With DFT (r2SCAN), we obtain for LiAl₂ in #225 a volume per atom of 17 Å³/atom.
With DFT-PBEsol, we obtain for YHfZn₂ in #123 a D(E) averaged from about 0.2 eV below to about 0.2 eV above E_F of 0.772 states/eV per atom, an average Fermi velocity of 2.386 10⁵ m/s, a Voigt–Reuss–Hill shear modulus of 41.79 GPa, an aggregate Young's modulus Y (VRH) of 108.9 GPa, a C11 of 117.8 GPa and a C12 of 79.08 GPa.
With DFT (LDA), we obtain for NaCaCdP in #216 a computed VBM–CBM gap of 0.2 eV.
With SG4, we obtain for Ge₅S₂Se₂Te in #160 a computed minimum direct band gap of 0.306 eV.
With rMS-RPBEl, we obtain for V4SiSe8 in F-43m a D(E) averaged from about 0.4 eV below to about 0.4 eV above E_F of 0.308 states/eV per atom, a spin polarisation near the Fermi level of -66.25 % and a max. atomic spin moment m_s of 1.067 Bohr magnetons.
Calculations on L12 FePt₃ in #221 (under biaxial strain of +1.6% in the (001) plane, other dimensions fixed) with DFT-PBEsol (remark: not the ground state) yield a net spin moment of 1.1 Bohr magnetons per atom. Experimentally, unstrained Fe0.25Pt0.75 (alloy, Fm-3m) has a saturation moment per atom of 0.94 μB (4.2 K, magnetization).
Calculations on La₃CoSn in #221 ((111)-plane biaxial strain: +1.6%) with hybrid DFT (HSE06) yield a volume per atom of 30 Å³/atom.
Calculations on TiNb2Sb in P42/mmc with MACE-MPA-0 (machine-learned potential) yield a C44 of 78.10 GPa, a Poisson's ratio (Hill) of 0.288, a polycrystalline longitudinal sound velocity of 5.990 km s⁻¹, a S-wave velocity of the polycrystalline material of 3.269 km s⁻¹ and a Debye temperature Θ_D from the average sound velocity of 410.6 K.
Calculations on Ba₃SrPb₂S₈ in #5 with rev-vdW-DF2 yield a harmonic mean of the directional hole effective masses of 0.900 m_0.
With hybrid DFT (HSE06), we obtain for MoPd3Se8 in R-3 a volume per atom of 20 Å³/atom.
With optB88-vdW, we obtain for TaSi₂C₃ in #186 a D(E) averaged from about 0.4 eV below to about 0.4 eV above E_F of 0.286 states/eV per atom.
Calculations on AgGaI4 in I-4 with MACE-MPA-0 (machine-learned potential) yield a Voigt–Reuss–Hill shear modulus of 3.44 GPa, an aggregate Young's modulus Y (VRH) of 8.53 GPa, a C11 of 7.82 GPa, a C12 of 2.53 GPa, a C13 of 5.14 GPa and a C33 of 11.40 GPa.
Calculations on Sr₂CdO₂Br₂ in #12 with DFT (r2SCAN) yield a ΔE_f of -2.3 eV per atom.
Calculations on Ba₂Mg₃CdGe₄ in #21 with DFT-PBEsol yield a computed VBM–CBM gap of 0.0 eV.
With MACE-MPA-0 (machine-learned potential), we obtain for aluminium diboride (AlB₂) in #191 (+0.5% uniaxial deformation along [0001]) (remark: without LO-TO splitting) a maximum zone-center phonon frequency (no LO-TO splitting) of 641 1/cm. In experiments on unstrained AlB2 (hexagonal AlB2-type, P6/mmm), the highest zone-centre phonon is 980 cm⁻¹ (Raman scattering).
Calculations on MoPbO₂ in #12 with MS0 yield a D(E) averaged from about 0.4 eV below to about 0.4 eV above E_F of 0.433 states/eV per atom and a max. atomic spin moment m_s of 2.235 Bohr magnetons.
Calculations on TiRuAu2 in P4/mmm with DFT-PBEsol yield a volume per atom of 15 Å³/atom.
Calculations on Mg₂CdZnO₄ in #8 with MACE-MPA-0+D3(BJ) (machine-learned potential) yield a Voigt–Reuss–Hill shear modulus of 30.41 GPa, an aggregate Young's modulus Y (VRH) of 83.55 GPa, a Poisson's ratio (Hill) of 0.374, a polycrystalline longitudinal sound velocity of 5.696 km s⁻¹, a S-wave velocity of the polycrystalline material of 2.559 km s⁻¹ and a Debye temperature Θ_D from the average sound velocity of 365.6 K.
With optB88-vdW, we obtain for CsLu₂F₇ in #65 (remark: doubtful) a harmonic mean of the directional hole effective masses of 3.694 m_0.
Calculations on TaTi₂Al₄ in #139 with hybrid DFT (HSE06) yield a volume per atom of 16 Å³/atom.
With MACE-MPA-0+D3(BJ) (machine-learned potential), we obtain for barium indium oxide (Ba₂In₂O₅) in #14 a volume per atom of 23 Å³/atom. Measurements on Ba2In2O5 (Ima2) find a volume of 16.97 Å³/atom (diffraction).
With HSE06+D3(BJ), we obtain for AsF3 in Pna21 (at 3 GPa) a volume per atom of 14 Å³/atom.
With DFT-PBEsol, we obtain for HfZr₅N₆ in #187 a ΔE_f of -1.9 eV per atom.
With DFT (r2SCAN), we obtain for AgSO4 in P-1 a ΔE_f of -1.0 eV per atom.